First-principles data

Task: estimate the PBEsol result for Mo₂IrCu [Pmm2, orthorhombic] (pressure: 4 GPa).
Answer: calculated band gap 0.00 eV

Task: estimate the vdW-DF-cx result for RbNaNiF₄ [I4mm, tetragonal] (lattice parameters set to KNaNiF₄ values).
Answer: calculated band gap 0.51 eV

Q: What does rev-vdW-DF2 give for Ge₂BiGaTe₅ [P3m1, trigonal] (uniaxial strain ∥ [1-100]: +3%)?
A: The calculated band gap is 0.00 eV.

Task: estimate the GLLB-SC result for a sheet of Y2S3 (on the lattice of Y2Se3).
Answer: calculated band gap 4.79 eV

Q: What does PBE0@PBE give for an atomically thin sheet of MoO₃ (biaxially strained in plane by +0.75%)?
A: The calculated band gap is 4.04 eV.

Q: What does rSCAN give for Hf2Ti3N5 [C2/m] (+2.25% uniaxial strain along [001])?
A: The calculated band gap is 0.00 eV.

Q: What does PBEsol give for GaInO3 [R-3]?
A: The calculated band gap is 1.66 eV.
In the lab, GaInO3 (β-Ga2O3 type, C2/m) shows a band gap of 3.3 eV (approximate).

Q: What does PBEsol0 give for cubic Li₃Bi?
A: The calculated band gap is 1.36 eV.
In experiments on it, the band gap is 0.7 eV (thermal gap).

Task: estimate the GW (G0W0@PBE) result for 1T-HfS2 [P-3m1].
Answer: calculated band gap 1.71 eV
Experiment gives it a band gap of 1.96 eV.

Task: estimate the HSE06@PBE result for Cd₂SnZnO₄ [Pmm2, orthorhombic] (under uniaxial strain of -1.5% in the [001] direction, other dimensions fixed).
Answer: calculated band gap 1.41 eV

Task: estimate the GW (G0W0@PBE) result for InGa₂AlAs₄ [Pm, monoclinic] (uniaxial strain ∥ [010]: +2.4%).
Answer: calculated band gap 1.12 eV

Q: What does HSE06 give for calcium-ferrite-type CaCo₂O₄ (uniaxial strain ∥ [100]: -1%)?
A: The calculated band gap is 3.49 eV.

Q: What does HSE06@PBE give for ZnHfP₂ [R3m, rhombohedral] (pressure: 2 GPa)?
A: The calculated band gap is 1.23 eV.

Task: estimate the HSE06@PBE result for an atomically thin sheet of ZrS₂ (lattice parameters set to SnS₂ values).
Answer: calculated band gap 2.25 eV

Q: What does WC give for monoclinic Ba₂BiTaO₆ (-1% equibiaxial strain in (100))?
A: The calculated band gap is 2.43 eV.
In the lab, Ba2BiTaO6 (R-3) shows a band gap of 3.2 eV (film, 40 nm, optical absorption).

Q: What does GW (G0W0@PBE) give for cubic LaAlO3 [Pm-3m] (-1% biaxial strain in the (001) plane)?
A: The calculated band gap is 4.55 eV.
Experimentally, unstrained LaAlO3 (R-3c) has a band gap of 5.6 eV (single crystal, optical measurement).

Task: estimate the HSE06@PBE result for A-type Lu2O3 [P-3m1].
Answer: calculated band gap 5.81 eV
Experiment gives Lu2O3 (cubic, Ia-3) a band gap of 5.8 eV.

Q: What does GW (G0W0@PBE) give for zinc-blende GaN [F-43m]?
A: The calculated band gap is 2.88 eV.
In experiments on it, the band gap is 3.3 eV (zincblende, low temperature).

Q: What does HSE06@PBE give for LaYAl₂O₆ [I-42m, tetragonal] (+0.8% equibiaxial strain in (001))?
A: The calculated band gap is 5.53 eV.

Task: estimate the PBE result for Ni₂AuIn₃ [Cmmm, orthorhombic] (uniaxial strain ∥ [010]: +2%).
Answer: calculated band gap 0.00 eV

Q: What does HSEsol give for SnGe₂Te₃ [P-3m1, trigonal] (+2% equibiaxial strain in (0001))?
A: The calculated band gap is 0.20 eV.

Task: estimate the HSE06@PBE result for an atomically thin sheet of MoSe₂ (biaxially strained in plane by +0.5%).
Answer: calculated band gap 2.02 eV

Task: estimate the HSE06@PBE result for an atomically thin sheet of Hf₂TeSeS₂.
Answer: calculated band gap 1.44 eV

Task: estimate the PBE+D3(BJ) result for ordered Ge₀.₇₅Si₀.₂₅O₂ [R-3, rhombohedral] (uniaxial strain ∥ [1-100]: -1.6%).
Answer: calculated band gap 1.67 eV

Q: What does HSE06@PBE give for CaPbS₂ [P4/mmm, tetragonal]?
A: The calculated band gap is 1.17 eV.

Q: What does PBEsol0 give for ordered Cd₀.₇₅Zn₀.₂₅S [P-43m, cubic] (pressure: 3 GPa)?
A: The calculated band gap is 2.98 eV.

Q: What does revPBE give for PbSrRu₂O₆ [Imm2, orthorhombic]?
A: The calculated band gap is 0.00 eV.

Q: What does GW (G0W0@PBE) give for γ-CuI [F-43m]?
A: The calculated band gap is 1.90 eV.
In the lab, it shows a band gap of 3.1 eV (approximate value).

Q: What does r2SCAN give for MnCl₂ [C2/m, monoclinic] (+1.5% shear, axes [010] and [100])?
A: The calculated band gap is 2.98 eV.

Q: What does B3LYP give for TiSiO4 [Cmmm] (+3% biaxial strain in the (001) plane, other dimensions held)?
A: The calculated band gap is 3.00 eV.

Task: estimate the HSE03 result for a sheet of WMoO6 (-0.75% biaxial strain in its plane).
Answer: calculated band gap 1.98 eV

Q: What does rVV10 give for PbGeO₂ [P4/nmm, tetragonal]?
A: The calculated band gap is 1.23 eV.